DFT results

- ordered NbGa0.5Al1.5 (R-3m): HSE ΔHf -0.3 eV/atom
- Ca1 Cu2 Si1 Te4 (I-42m): HSEsol (remark: without LO-TO splitting) ω_max(Γ) 378 cm-1
- γ-germanium monotelluride, biaxially strained by +2% in the (001) plane: r²SCAN+rVV10 volume per atom 28 Å³ per atom [measured: unstrained GeTe (Fm-3m): volume = 27.27 Å³/atom (diffraction)]
- 3R delafossite YCuO2, +2% uniaxial deformation along [11-20], cell otherwise fixed: r²SCAN ε(0) 11